Compound; Space group; Case; measured; Method; Remark; Result
C14 Laves phase TiFe2; P63/mmc; -; a = 4.796, c = 7.833 Å (diffraction); DFT (PBEsol); -; "lattice constant a 4.642 angstrom; lattice parameter c 7.632 angstrom; mass density 7.441 g/cm^3; mean nearest-neighbour (NN) spacing 2.429 angstrom"
intermetallic FeZn13; C2/m, monoclinic; +0.5% biaxial strain in the (001) plane; "FeZn13 (C2/m): a = 13.408, b = 7.605, c = 5.074 Å (X-ray diffraction, on the paper's own axes); unstrained FeZn13 (monoclinic, C2/m): density 7.18 g/cm³"; DFT (r2SCAN); -; "lattice constant a 10.67 angstrom; unit-cell edge length b 7.491 angstrom; lattice parameter c 5.002 angstrom; mass density 7.667 g/cm^3; mean nearest-neighbour (NN) spacing 2.536 angstrom; minimum first-shell distance around Fe 2.501 angstrom"
Lu2ScIn9; P-3m1; -0.8% biaxial strain in the (11-20) plane; -; DFT (PBE); -; "lattice constant a 6.446 angstrom; lattice parameter c 7.936 angstrom; mass density 8.247 g/cm^3; mean nearest-neighbour (NN) spacing 3.208 angstrom; minimum first-shell distance around In 3.200 angstrom; d_max from In to its first coordination shell 3.282 angstrom"
In2Al2P3As; Pm; -; -; DFT (PBEsol); -; "lattice constant a 7.001 angstrom; unit-cell edge length b 4.041 angstrom; lattice parameter c 7.023 angstrom; mass density 3.999 g/cm^3; mean nearest-neighbour (NN) spacing 2.433 angstrom; lattice angle β of the conventional cell 109.4 deg"
NaLiO8Cl2; Amm2, orthorhombic; -; -; DFT (PBE); doubtful; "lattice constant a 6.984 angstrom; lattice parameter c 6.921 angstrom; d_max from Li to its first coordination shell 2.427 angstrom"
lanthanum neodymium hydride (LaNdH6); R-3m, rhombohedral; -; -; DFT-LDA; -; "lattice constant a 3.789 angstrom; lattice parameter c 18.57 angstrom; mass density 6.238 g/cm^3; mean nearest-neighbour (NN) spacing 2.275 angstrom; minimum first-shell distance around La 2.337 angstrom; d_max from La to its first coordination shell 2.364 angstrom"
Hf4TiC2N3; R3m, rhombohedral; -; -; DFT (r2SCAN); -; "lattice constant a 3.209 angstrom; lattice parameter c 38.94 angstrom; mass density 11.88 g/cm^3; mean nearest-neighbour (NN) spacing 2.240 angstrom; minimum first-shell distance around Ti 2.190 angstrom; d_max from Ti to its first coordination shell 2.219 angstrom"
manganese arsenide (MnAs); Pnma, orthorhombic; -0.5% biaxial strain in the (001) plane; unstrained MnAs (hexagonal, P63/mmc): density 6.2 g/cm³ (X-ray diffraction); DFT (PBEsol); -; "lattice constant a 5.393 angstrom; unit-cell edge length b 3.356 angstrom; lattice parameter c 5.993 angstrom; mass density 7.953 g/cm^3; mean nearest-neighbour (NN) spacing 2.331 angstrom; minimum first-shell distance around As 2.331 angstrom"
HfTaMoC3; P-3m1; at 5 GPa; -; DFT (r2SCAN); -; "lattice constant a 3.162 angstrom; lattice parameter c 15.40 angstrom; mass density 12.24 g/cm^3; mean nearest-neighbour (NN) spacing 2.213 angstrom; minimum first-shell distance around C 2.167 angstrom; d_max from C to its first coordination shell 2.297 angstrom"
intermetallic Ba3Sn2; P43212, tetragonal; -1.5% uniaxial strain along [001]; -; DFT (r2SCAN); -; "lattice constant a 6.695 angstrom; lattice parameter c 17.79 angstrom; mass density 5.411 g/cm^3; mean nearest-neighbour (NN) spacing 3.335 angstrom; minimum first-shell distance around Sn 2.970 angstrom; d_max from Sn to its first coordination shell 2.970 angstrom"
InAlN2; P3m1; -1% biaxial strain in the (0001) plane; -; DFT (PBEsol); -; "lattice constant a 3.274 angstrom; lattice parameter c 5.480 angstrom; mass density 5.543 g/cm^3; mean nearest-neighbour (NN) spacing 1.946 angstrom; minimum first-shell distance around Al 1.863 angstrom; d_max from Al to its first coordination shell 1.971 angstrom"
europium tantalum oxide (EuTa2O6); P4/mmm, tetragonal; -1.6% biaxial strain in the (001) plane; -; DFT (PBE); -; "lattice constant a 3.904 angstrom; lattice parameter c 8.085 angstrom; mass density 8.220 g/cm^3; mean nearest-neighbour (NN) spacing 2.052 angstrom; minimum first-shell distance around O 1.926 angstrom; d_max from O to its first coordination shell 2.116 angstrom"